{"formula": "Ir1 Pt1 Si2", "sg": "No. 31", "xc": "PET-OMat-S (machine-learned potential)", "mean atomic volume [Å³ per atom]": 15}
{"formula": "double perovskite cesium sodium indium chloride", "xc": "PET-OMat-S+D3(BJ) (machine-learned potential)", "B0 [GPa]": 22}
{"formula": "O6 Si2 Ti1", "sg": "No. 21", "xc": "rVV10", "mean atomic volume [Å³ per atom]": 16}
{"formula": "ordered In0.4Ga0.4Al0.2Sb", "sg": "No. 20", "xc": "r2SCAN", "formation energy per atom [eV/atom]": -0.2}
{"formula": "diantimony tritelluride", "sg": "No. 166", "case": "at a pressure of 4 GPa", "xc": "PBE0", "theoretical band gap [eV]": 0.3, "experimental value": "Sb2Te3 (rhombohedral, R-3m) at ambient pressure: band gap 0.3 eV"}
{"formula": "Bi2 In1 Sb3 Se9", "case": "2D slab", "xc": "revPBE", "remark": "doubtful", "VBM depth below vacuum [eV]": 5.3}
{"formula": "InAlO3", "sg": "P63/mmc", "case": "-1.5% biaxial strain in the (0001) plane", "xc": "LAK", "mean atomic volume [Å³ per atom]": 11}
{"formula": "Al2 N4 Sc1 Y1", "sg": "No. 47", "xc": "r2SCAN", "theoretical lowest direct bandgap [eV]": 1.218}
{"formula": "yttrium orthoniobate", "sg": "No. 115", "xc": "PET-MAD-S 1.6 (machine-learned potential)", "mean atomic volume [Å³ per atom]": 11, "experimental value": "YNbO4 (C2/c): volume 12.36 Å³/atom (diffraction)"}
{"formula": "PbMgS2", "sg": "R3m", "xc": "PBEsol", "orientationally averaged effective hole mass (harmonic average) [m_0]": 0.724}
{"formula": "ordered Na0.5Li0.5IrO2", "sg": "No. 10", "case": "+2.4% biaxial strain parallel to (010)", "xc": "HSE06@PBE", "theoretical band gap [eV]": 2.8}
{"formula": "SnGe2SiO8", "sg": "Pmmm", "case": "-1% uniaxial strain along [010]", "xc": "PBE", "mean atomic volume [Å³ per atom]": 10}
{"formula": "Mo1 Re1 Se4", "case": "2D slab", "xc": "PBEsol", "work function [eV]": 4.3}
{"formula": "InGaPAs", "sg": "R3m", "case": "+0.75% biaxial strain in the (0001) plane", "xc": "GFN1-xTB (tight binding)", "remark": "without LO-TO splitting", "highest Γ-point phonon frequency [cm⁻¹]": 316}
{"formula": "TaW4", "sg": "C2/m", "case": "-2.4% biaxial strain in the (001) plane", "xc": "PET-OMat-S (machine-learned potential)", "mean atomic volume [Å³ per atom]": 16}
{"formula": "C3 Ge1 Si3 Sn1", "sg": "No. 156", "xc": "LDA", "density of states within about 0.2 eV of the Fermi energy [states/eV per atom]": 0.250}
{"formula": "SnPbCd2Zn4Te8", "sg": "Pm", "case": "+2.4% biaxial strain in the (010) plane, other dimensions held", "xc": "r2SCAN", "theoretical lowest direct bandgap [eV]": 1.612}
{"formula": "Co1 Hf2 Pt1 Si4", "sg": "No. 6", "xc": "LDA", "mean atomic volume [Å³ per atom]": 15}
{"formula": "beta-stannous sulfide", "sg": "No. 63", "case": "uniaxial strain ε = +2.4% along [001]", "xc": "rev-vdW-DF2", "theoretical lowest direct bandgap [eV]": 0.685, "experimental value": "unstrained SnS (orthorhombic layered Pmcn, Pnma): smallest direct gap 1.29 eV (300 K, polarised photoluminescence)"}
{"formula": "tetragonal strontium hafnium oxide", "case": "-0.75% biaxial strain parallel to (001)", "xc": "PBEsol", "perpendicular strain ε⊥ along the (001) normal [%]": 0.374}
{"formula": "Mg1 Te3 Zn2", "sg": "No. 156", "case": "-0.8% biaxial strain parallel to (11-20)", "xc": "PBEsol", "strain energy per atom [meV atom⁻¹]": 1.023, "mean in-plane normal stress in the tension-positive convention [GPa]": -0.635}
{"formula": "ordered LiNb0.5Ta0.5O3", "sg": "No. 148", "xc": "PBE", "θD^el [K]": 609.6}
{"formula": "HfZrC2", "sg": "R-3m", "case": "+1% biaxial strain in the (0001) plane", "xc": "r2SCAN", "density of states within about 0.2 eV of the Fermi energy [states/eV per atom]": 0.125}
{"formula": "Cs2Cd2Br3F3", "sg": "R-3m", "xc": "PBEsol", "formation energy per atom [eV/atom]": -1.8}